First-principles data

## YRe2SiC [Cmcm, #63], -0.75% [100] uniaxial strain
PET-OMat-S (machine-learned potential) results
volume: 16 Å³/atom

## bct Si [I4/mmm]
PET-OMAD-S (machine-learned potential) results
volume: 21 Å³/atom
expt.: Si (Fd-3m): volume 20.02 Å³/atom (diffraction)

## Co3NiSi8 [R-3m, #166], -1% [11-20] uniaxial strain
PET-OMAD-S (machine-learned potential) results
volume: 13 Å³/atom

## ZrTaSe2Te2 [P2/m, #10]
SevenNet-l3i5 (machine-learned potential) results
remark: doubtful: it relaxed to a cell whose proportions differ from the given one's by over 8%
volume: 29 Å³/atom

## Mg3ReH7 [P63/mmc]
PET-OMAD-S+D3(BJ) (machine-learned potential) results
volume: 9 Å³/atom

## Cd4SSeTe2 [Pm], at 1.5 GPa
MACE-MPA-0 (machine-learned potential) results
volume: 31 Å³/atom

## hexagonal Na3Sb [P63/mmc, #194], biaxial ε_∥ = -1.5%, (0001) plane
PET-OMAD-S (machine-learned potential) results
volume: 28 Å³/atom
expt.: unstrained Na3Sb (P63/mmc): volume 29.48 Å³/atom (diffraction)

## ordered Ge0.75Si0.25O2 [R-3, #148], +0.8% [1-100] uniaxial strain
MACE-MPA-0 (machine-learned potential) results
volume: 9 Å³/atom

## Hf3SnO8 [P-4m2, #115]
DFT-PBE results
volume: 11 Å³/atom

## Hg2AsF [P-6m2, #187], biaxial ε_∥ = -1.5%, (0001) plane
DFT-PBE results
volume: 24 Å³/atom

## Ba2InPO6 [P4/mmm, #123]
DFT-PBE results
volume: 14 Å³/atom

## Sr3ZrHfTiO9 [Amm2, #38], at a pressure of 10 GPa
PET-OMAD-S (machine-learned potential) results
volume: 13 Å³/atom

## ordered GaP0.5As0.5 [Pm, #6], biaxial ε_∥ = +1.2%, (010) plane
DFT-PBE results
volume: 23 Å³/atom

## Sc4CuAgAl2 [P4/mmm, #123], biaxial ε_∥ = +2%, (001) plane
DFT (LDA) results
volume: 18 Å³/atom

## δ-Pd2Al3 [P-3m1]
EAM (force field) results
volume: 18 Å³/atom

## ordered Hf0.5Zr0.5N [P4/mmm, #123], biaxial ε_∥ = -1%, (001) plane
PET-MAD-S 1.6 (machine-learned potential) results
volume: 12 Å³/atom

## SrZrPt2Bi2 [R3m, #160], biaxial ε_∥ = +0.75%, (0001) plane
PET-MAD-S 1.6 (machine-learned potential) results
volume: 26 Å³/atom

## Sn3Sb [Pmmm, #47]
PET-OMat-S (machine-learned potential) results
remark: doubtful
volume: 29 Å³/atom

## FeB [I41/amd, #141]
rev-vdW-DF2 results
volume: 8 Å³/atom
expt.: FeB (Pnma): volume 8.23 Å³/atom (300 K, diffraction)

## WSeTe [P-3m1, #164]
vdW-DF-cx results
volume: 23 Å³/atom

## Al2NP [R3m, #160], +1% [1-100] uniaxial strain
PET-MAD-S 1.6 (machine-learned potential) results
volume: 15 Å³/atom

## BaHgF2Cl2 [R-3m]
PBE+D3(BJ) results
volume: 26 Å³/atom

## Pb4SnSe5 [I4/mmm, #139]
GFN1-xTB (tight binding) results
volume: 25 Å³/atom

## ZnSiO3 [C2/m, #12], biaxial ε_∥ = -0.8%, (010) plane
rigid-ion Morse (force field) results
remark: doubtful: it relaxed to a cell whose proportions differ from the given one's by over 8%
volume: 11 Å³/atom
expt.: unstrained ZnSiO3 (C2/c): volume 11.05 Å³/atom (diffraction)

## HfZrS4 [R-3m]
DFT-PBEsol results
volume: 18 Å³/atom

## Cd2Co3Ni3C2 [P-4m2]
DFT-PBEsol results
volume: 11 Å³/atom

## ordered In0.75Ga0.25Se0.5S0.5 [R3m, #160], biaxial ε_∥ = +1.6%, (0001) plane
rev-vdW-DF2 results
volume: 27 Å³/atom

## NbWTe4 [P-6m2, #187]
rev-vdW-DF2 results
volume: 26 Å³/atom

## SiGe [Pmma]
optB88-vdW results
volume: 22 Å³/atom

## AgVF5 [Pnma]
PBE+U results
volume: 16 Å³/atom

## PbSnSTe [R3m, #160], at a pressure of 1 GPa
PET-OMAD-S (machine-learned potential) results
volume: 28 Å³/atom

## Ta2WSi6 [C222, #21]
DFT-PBEsol results
volume: 14 Å³/atom